Q: What does PET-OMat-S (machine-learned potential) give for a v_Sb^{×} center (site 1 of 4) in In5Al2Sb7 [Imm2, orthorhombic] (supercell size: 28 atoms, reference: pure elements)?
A: The defect formation enthalpy ΔHf is 2.23 eV.

Task: estimate the HSE06 result for Si substituting for N in SrNbNO2 [P4mm] (1 in 8) (remark: doubtful).
Answer: total spin moment ms of the cell 0.000 μB and maximum site-projected spin moment 0.001 μB

Q: What does PBEsol+DMFT give for VIn3Ga [R-3m, rhombohedral]?
A: The calculated band-gap energy is 0.00 eV.

Q: What does PBEsol+DMFT give for Tl2MnBr2Cl4 [I4/mmm, tetragonal]?
A: The max. long-lived d moment (PM state) is 3.210 μB and the maximum instantaneous local moment of a d shell is 3.423 μB.

Task: estimate the r²SCAN result for a Fe_In center in rock-salt indium(III) phosphide (x_Fe = 12.5%).
Answer: D(E) averaged from about 0.4 eV below to about 0.4 eV above EF 0.509 states/eV per atom, spin polarisation in the vicinity of the Fermi level -4.04 %, total spin moment ms of the cell 3.569 μB and maximum site-projected spin moment 3.379 μB

Q: What does r²SCAN give for a (11-20)-oriented InGa4AsSb4 surface [R3m, rhombohedral] (t_film = 6.5 Å)?
A: The surface energy γ is 0.52 J m⁻².

Q: What does r²SCAN+D3(BJ) give for an Ag_i^{×} center in Ag7Al [P-1, triclinic] (Ag-rich case, periodic cell with 24 atoms)?
A: The defect formation enthalpy ΔHf is 2.37 eV.

Task: estimate the rVV10 result for a S_Se^{×} center (site 4 of 4) in W3VS4Se4 [Cm, monoclinic] (24-atom host supercell).
Answer: D(E) averaged from about 0.4 eV below to about 0.4 eV above EF 0.333 states/eV per atom

Q: What does HSE06 give for a Cd_As center in luzonite Cu3AsS4 (1 out of 4)?
A: The energy of substitution is 1.37 eV.

Q: What does rVV10 give for Ge2PtSe2Te2 [C2/m, monoclinic]?
A: The lowest zone-center optical phonon frequency (negative if imaginary) is 43.52 cm⁻¹.

Q: What does HSE06 give for a v_P^{×} center in CrPd5P [P4/mmm, tetragonal] (supercell size: 28 atoms, reference: pure elements) (remark: doubtful: it includes the strain energy of another functional's geometry)?
A: The defect formation enthalpy ΔHf is 3.25 eV.

Task: estimate the PBEsol result for a (010) film of Fe2P2O7 (about 12 Å thick, with Cr for the outermost Fe).
Answer: net magnetization 0.71 μB per atom

Q: What does HSE06+BSE give for a 2D slab of TlCl2Br [Cm, monoclinic] (1 ML)?
A: The lowest direct exciton binding energy is 1.646 eV and the energy of the first bright exciton is 1.694 eV.

Q: What does r²SCAN give for a Zn_Mn center (next to 4 Co and 4 Mn) in Mn2CoSn [F-43m, cubic] (1 out of 16)?
A: The D(E) averaged from about 0.4 eV below to about 0.4 eV above EF is 0.703 states/eV per atom, the spin polarisation in the vicinity of the Fermi level is -52.09 %, the total spin moment ms of the cell is 63.71 μB and the maximum site-projected spin moment is 3.638 μB.

Q: What does optB88-vdW give for Ag2Au2As3PO8 [Pm, monoclinic] (remark: doubtful: it includes the strain energy of another functional's geometry)?
A: The E_f is -0.69 eV per atom.

Q: What does evGW0@r²SCAN give for TlAlSe2 [I4/mcm, tetragonal]?
A: The calculated band-gap energy is 1.29 eV.

Q: What does r²SCAN+rVV10 give for a v_Ni^{×} center (8-fold site) in Ni2Zn3Sn2 [P63/mmc, hexagonal] (supercell size: 42 atoms, reference: pure elements) (remark: doubtful: it includes the strain energy of another functional's geometry)?
A: The defect formation enthalpy ΔHf is 1.40 eV.

Q: What does HSE06 give for the (100) surface of PdZrSb2 [P4/nmm] (6.3 Å film) (remark: doubtful: it includes the strain energy of another functional's geometry)?
A: The surface energy γ is 1.08 J m⁻².

Task: estimate the r²SCAN result for Mg2LaPd [Cmcm, orthorhombic].
Answer: E_f -0.54 eV per atom

Q: What does HISS give for the (001) surface of Pd3CuZn [Cmcm] (6.1 Å film)?
A: The E_vac − EF is 4.82 eV.

Task: estimate the HSE06 result for an Ar_i^{×} center in lithium arsenide [P63/mmc, hexagonal] (24-atom host supercell).
Answer: calculated largest eigenvalue gap in the neighborhood of the Fermi level 1.028 eV and calculated electronic gap between occupied and empty levels 1.028 eV

Q: What does r²SCAN give for a (100)-oriented La2PdZn surface [P21/m, monoclinic] (t_film = 11.1 Å)?
A: The nearest-neighbor distance averaged over all atoms is 2.875 angstrom, the geometric slab thickness excluding atomic radii is 8.565 angstrom and the shortest interatomic distance is 2.791 angstrom.

Task: estimate the LDA result for a neutral Se interstitial in CdZnSe2 [I-42d] (32-atom cell).
Answer: calculated largest eigenvalue gap in the neighborhood of the Fermi level 0.244 eV and calculated electronic gap between occupied and empty levels 0.244 eV
As measured, undoped CdZnSe2 (alloy, F-43m) has a band gap of 2.1 eV (experimental value quoted from Adachi's 2009 compilation).

Task: estimate the PET-OMAD-S (machine-learned potential) result for Bi5As3Se12 [Pm] (remark: doubtful: it relaxed to a cell whose proportions differ from the given one's by over 8%).
Answer: highest Γ-point phonon frequency of the simulation cell 235.9 cm⁻¹ and enthalpy of mixing ΔH_mix from the Pnma end members Bi2Se3 and As2Se3 26.86 meV atom⁻¹

Task: estimate the BLYP result for a F_O center in LaIrSbO6 [P312, trigonal] (1 out of 18) (remark: doubtful: it includes the strain energy of another functional's geometry).
Answer: energy of substitution -0.96 eV

Task: estimate the r²SCAN result for a (10-10)-oriented Hf3RhPd2Al3 surface [P-62m, hexagonal] (t_film = 18.6 Å).
Answer: nearest-neighbor distance averaged over all atoms 2.630 angstrom, geometric slab thickness excluding atomic radii 16.73 angstrom and shortest interatomic distance 2.520 angstrom

Task: estimate the HSE06 result for a Pt_Ir center in Cs3IrO4 [I4/mmm, tetragonal] (1 out of 4) (remark: doubtful: it includes the strain energy of another functional's geometry).
Answer: energy of substitution 1.36 eV

Task: estimate the HSE06 result for MgCd3Ga5 [Fmm2, orthorhombic].
Answer: E_f 0.03 eV per atom

Task: estimate the PBEsol result for the (11-20) surface of AlB2-type TaB2 [P6/mmm] (6.2 Å film).
Answer: E_vac − EF 4.88 eV
Experiment gives TaB2 (P6/mmm) a work function of 4.06 eV (extrapolated to 0 K from linear high-temperature dependence).

Q: What does HSEsol give for a (110) slab of CaLaS2 (approximately 12 Å thick, {100} in cubic notation, with magnesium replacing the outermost calcium)?
A: The calculated band-gap energy is 0.00 eV.

Q: What does PBEsol give for the (0001) surface of Nb2Co3Zn2 [R-3m] (12.6 Å film)?
A: The nearest-neighbor distance averaged over all atoms is 2.447 angstrom, the geometric slab thickness excluding atomic radii is 11.27 angstrom and the shortest interatomic distance is 2.419 angstrom.

Task: estimate the HSE06 result for a neutral P-on-Ga antisite (site 1 of 3) in Ga3Al2P4Sb [Imm2] (50-atom cell).
Answer: calculated largest eigenvalue gap in the neighborhood of the Fermi level 0.617 eV and calculated electronic gap between occupied and empty levels 0.617 eV